Pb2Si4CGe5 (space group P3m1), at 4.5 GPa / rVV10 / density of states within about 0.4 eV of the Fermi level 0.375 states/eV per atom
ordered CsCl$_{0.5}$Br$_{0.5}$ (space group P4/mmm), (001) biaxial strain, ε = +3% / DFT-HSE06 / calculated smallest direct gap 5.756 eV
Ni (space group Im-3m) / r²SCAN+rVV10 (remark: doubtful: the cell is unstable against strain in DFT) / elastic constant C11 157.1 GPa / elastic constant C12 257.7 GPa / elastic constant C44 183.3 GPa
ordered Sn$_{0.1}$Si$_{0.9}$ (space group Cm) / PET-OMat-S (machine-learned potential) / elastic Debye temperature 506.1 K
Mg$_{2}$AuSn (space group F-43m) / DFT-r2SCAN / calculated band gap 0.0 eV
Ba$_{2}$Ag$_{2}$CS (space group P-6m2) / PET-MAD-S 1.6 (machine-learned potential) / formation energy -0.2 eV/atom
Co$_{4}$GePt (space group P-6m2) / DFT-r2SCAN (remark: doubtful: it includes the strain energy of another functional's geometry) / formation energy 0.1 eV/atom
Fe$_{3}$Ga$_{3}$N$_{4}$Cl$_{4}$ (space group Imm2), (001)-plane biaxial strain: +2.4%, cell clamped out of plane / DFT-PBEsol / mean distance to the nearest neighbour 2.060 Å / shortest distance from N to its first shell of neighbours 1.917 Å / longest distance from N to its first shell of neighbours 2.055 Å
BaO$_{2}$ (space group Pnma), pressurized to 1.5 GPa / PET-MAD-S 1.6 (machine-learned potential) / volume 16 Å³/atom; vs experiment: BaO2 (I4/mmm) at ambient pressure: volume = 16.33 Å³/atom (diffraction)
PbCaZr2O6 (space group I-42m) / WC (remark: doubtful: it includes the strain energy of another functional's geometry) / formation energy -2.9 eV/atom
ordered Hf$_{0.5}$Zr$_{0.5}$O$_{2}$ (space group Pc), (010) biaxial strain, ε = -0.5% / DFT-r2SCAN / volume 12 Å³/atom
Zn$_{3}$In$_{2}$ (space group R-3m) / DFT (LDA) / calculated band gap 0.0 eV
olivine LiFeAsO$_{4}$ (space group Pnma) / rSCAN (remark: not the ground state) / calculated band gap 0.3 eV
BiSb$_{5}$Te$_{9}$ (space group Cm), (001) biaxial strain, ε = +2.4% / PBE+D3(BJ) / lattice constant a 22.84 Å / lattice constant b 4.393 Å / lattice constant c 10.97 Å / density 6.692 g/cm³ / mean distance to the nearest neighbour 3.057 Å / shortest distance from Te to its first shell of neighbours 3.013 Å
AuMnC$_{2}$O$_{6}$ (space group R-3), pressurized to 5 GPa / DFT (LDA) / net magnetic moment 0.4 μB/atom
TiPtNi2Si4 (space group Pm), +0.75% uniaxial strain along [001] / DFT-PBEsol / lattice constant a 5.635 Å / lattice constant b 3.055 Å / lattice constant c 6.211 Å / density 7.341 g/cm³ / mean distance to the nearest neighbour 2.365 Å / shortest distance from Ni to its first shell of neighbours 2.313 Å
Pb2ScNbO6 (space group Amm2) / DFT-PBEsol / density 7.855 g/cm³ / mean distance to the nearest neighbour 2.029 Å / lattice constant a 8.030 Å / lattice constant b 5.792 Å / lattice constant c 5.893 Å / mean distance from the Pb site to its 12 nearest neighbours 2.901 Å
KBi2 (space group Fd-3m) / PET-OMat-S (machine-learned potential) / volume 37 Å³/atom
CdSnBr4 (space group C2/m) / optB88-vdW / calculated band gap 2.2 eV
Pb$_{2}$TiSnO$_{6}$ (space group P4/mmm) / DFT-PBEsol (remark: doubtful) / mean electron effective mass 0.70 m_e
Rh$_{3}$PtNi$_{2}$Al$_{6}$ (space group P4mm) / r²SCAN+rVV10 / formation energy -0.9 eV/atom
Li$_{3}$RuNi$_{3}$O$_{8}$ (space group R-3m) / DFT-PBEsol (remark: doubtful: it includes the strain energy of another functional's geometry) / formation energy -1.2 eV/atom
LiZr$_{4}$N$_{4}$Cl$_{4}$ (space group R-3m), (0001) biaxial strain, ε = -1.5% / PBE+D3(BJ) (remark: doubtful) / density of states within about 0.4 eV of the Fermi level 0.163 states/eV per atom
ordered Ge$_{0.5}$Si$_{1.5}$C$_{3}$ (space group Cm), (010)-plane biaxial strain: +2.4%, cell clamped out of plane / CHGNet 0.3.0 (machine-learned potential) (remark: doubtful: it relaxed to a cell whose proportions differ from the given one's by over 8%) / energy relative to the unstrained cell 21.06 meV/atom / mean in-plane stress, positive in tension 13.97 GPa
Zr$_{3}$CrN$_{4}$ (space group Pm-3m) / SCAN (remark: doubtful: it includes the strain energy of another functional's geometry) / formation energy -1.7 eV/atom
PtNiTe$_{2}$ (space group P-3m1), uniaxial strain ε = -1.5% along [1-100] / DFT-PBEsol / density of states within about 0.2 eV of the Fermi level 0.639 states/eV per atom
CsCuO$_{2}$ (space group Cmcm) / TPSS / calculated band gap 1.1 eV
Ag$_{3}$CuNi$_{2}$Sn$_{2}$ (space group Pm), strained +6.75% in shear between [100] and [010] / DFT-r2SCAN / density of states within about 0.2 eV of the Fermi level 0.403 states/eV per atom / energy relative to the unstrained cell 1.895 meV/atom / shear stress 0.514 GPa
Mg$_{2}$SiO$_{4}$ (space group P-3m1) / DFT-PBEsol (remark: without LO-TO splitting) / highest zone-center phonon frequency 957 cm-1; vs experiment: Mg2SiO4 (spinel, Fd-3m): highest zone-centre phonon = 837 cm⁻¹ (powder, micro-Raman)
ordered Zn$_{2}$Ge$_{0.5}$Si$_{0.5}$O$_{4}$ (space group I-4), strained +1.2% in shear between [001] and [100] / HSE06@PBE / calculated smallest direct gap 4.330 eV
ordered AlAs$_{0.5}$Sb$_{0.5}$ (space group P-4m2) / DFT (LDA) / calculated band gap 0.6 eV
RuCo$_{2}$Cu (space group Cm) / DFT-r2SCAN / net magnetic moment 1.1 μB/atom